Calculated properties

DFT-PBE gives orthorhombic tridymite (silica) (C2221) a volume of 15.7 Å³ per atom. In experiments on it, the volume is 15.08 Å³/atom (diffraction). DFT-PBEsol gives the neutral Cu interstitial in β-magnesium silicide (24-site supercell) a computed gap between filled and empty levels of 0.000 eV. DFT-PBEsol gives the (1 0 0) facet of polar orthorhombic zirconia (slab thickness = 7.9 Å) an ionization potential of 7.34 eV. rev-vdW-DF2 predicts that a neutral In vacancy (next to 1 As and 3 Sb) in Ga2In2As3Sb (P3m1) (32-site supercell) (remark: doubtful) has a net spin moment of the cell of 0.305 μB and a largest spin moment on one atom of 0.036 μB. DFT-PBE predicts that a neutral Cd vacancy (site 2 of 2) in Zn3Cd2MgO6 (Cm) (36-site supercell) has a computed widest gap near the Fermi level of 0.786 eV and a computed gap between filled and empty levels of 0.000 eV. PBE0 gives ZrTiO4 (I41md) a computed band gap of 4.59 eV. Measurements on ZrTiO4 (alloy, Pbcn) find a band gap of 3.65 eV (diffuse reflectance at room temperature). PET-OMAD-S (machine-learned potential) gives niobium diboride (Cmmm) a volume of 9.1 Å³ per atom. DFT (r2SCAN) gives Mo7Ti (Cmmm) a density of states within about 0.4 eV of the Fermi level of 0.521 states/eV per atom. SCAN gives a (001) film of silver chloride (~11 Å thick) a computed band gap of 1.54 eV. optB86b-vdW predicts that the (11-20) surface of Ga2AsSb (P3m1) (8.4 Å film) has an ionization potential of 5.07 eV. DFT (LDA) gives the (0 0 1) facet of scheelite-type AgO4I (slab thickness = 5.8 Å) (remark: doubtful: this method may have relaxed the cell to another structure than the given one) a density of states within about 0.2 eV of the Fermi level of 0.304 states/eV per atom. DFT-PBE predicts that the (1 1 0) facet of ordered W0.5Mo0.5Si2 (Cmme) (slab thickness = 3.9 Å) has a density of states within about 0.2 eV of the Fermi level of 0.640 states/eV per atom. r²SCAN+D3(BJ) gives the (1 1 0) facet of zinc-blende copper(I) chloride (slab thickness = 7.5 Å) an electron affinity of 3.65 eV. HSE03 gives the (1 0 0) facet of ordered Sn0.5Si0.5O2 (P-421m) (slab thickness = 8.9 Å) a computed band gap of 3.44 eV. DFT (LDA) predicts that WTeSe (Pm) has a density of states within about 0.4 eV of the Fermi level of 0.275 states/eV per atom. DFT-PBE gives the (1 1 0) facet of HfTiCN (P4/mmm) (slab thickness = 4.4 Å) a mean distance to the nearest neighbour of 2.136 Å, a distance between the film's outermost nuclei of 2.376 Å and a shortest distance between two atoms of 2.131 Å. DFT (r2SCAN) gives ordered Zr0.5Ti0.5S2 (Pc) a computed band gap of 0.79 eV. r²SCAN+SOC gives GeSi2C2Sn (P3m1) a density of states within about 0.4 eV of the Fermi level of 0.086 states/eV per atom. DFT-PBE gives the (1 0 0) facet of Ni4MoV (C2/m) (slab thickness = 6.3 Å) a mean distance to the nearest neighbour of 2.501 Å, a distance between the film's outermost nuclei of 4.109 Å and a shortest distance between two atoms of 2.481 Å. DFT-PBEsol predicts that a neutral O vacancy (site 3 of 4) in a sheet of W4S3O5 (36-atom simulation cell, with respect to the elemental phases) has a formation energy of 4.47 eV. DFT-PBEsol predicts that the (11-20) facet of TlAgSe2 (R3m) (slab thickness = 4.3 Å) has an electron affinity of 4.60 eV. DFT-PBE predicts that the (1 1 1) facet of gold (Fm-3m) (slab thickness = 4.7 Å) (remark: doubtful) has a density of states within about 0.2 eV of the Fermi level of 0.313 states/eV per atom. MACE-MPA-0 (machine-learned potential) gives Al8In2P5Sb4As (Cm) a longitudinal speed of sound in a polycrystal of 5.295 km/s, a transverse speed of sound in a polycrystal of 2.784 km/s and an elastic Debye temperature of 316.3 K. DFT (r2SCAN) predicts that Se substituting for As (next to 4 Ga) in Ga2AlPAs2 (P3m1) (1 in 8) (remark: doubtful) has a substitution energy of 0.63 eV. HSE06@PBE gives the (1 1 0) facet of GaLiNa2As2 (Cmce) (slab thickness = 9.2 Å) an ionization potential of 4.43 eV. DFT-PBE gives the (11-20) facet of ordered ZnSe0.5Te0.5 (P3m1) (slab thickness = 4.2 Å) an ionization potential of 5.79 eV. SevenNet-0 (machine-learned potential) gives VHf3Si4Ge4 (C222) a shear modulus (Hill average) of 49.89 GPa, a Young's modulus (Hill average) of 133.8 GPa, a highest zone-centre vibration of the computed cell of 287.0 cm⁻¹ and an energy of mixing from VSiGe and HfSiGe in the F222 structure of 16.38 meV/atom. DFT-PBEsol predicts that the neutral H interstitial in ordered Ge0.5Si0.5O2 (Pc) (24-atom simulation cell, with respect to the elemental phases) has a formation energy of 1.61 eV. DFT-PBEsol predicts that In incorporated on the Zn sublattice in kesterite CZTS (1/4 substitution) has a substitution energy of 1.03 eV. PBE+D3(BJ) predicts that ordered In0.5Ga0.5Se (R3m) has a bulk modulus of 29 GPa. DFT-PBE predicts that the (1 0 0) facet of GaBP2 (P-4m2) (slab thickness = 15.8 Å) has an electron affinity of 4.65 eV. r²SCAN+D3(BJ) predicts that AgCu3Cl4 (P-43m) has a hole mass (harmonic mean over directions) of 1.086 m_e.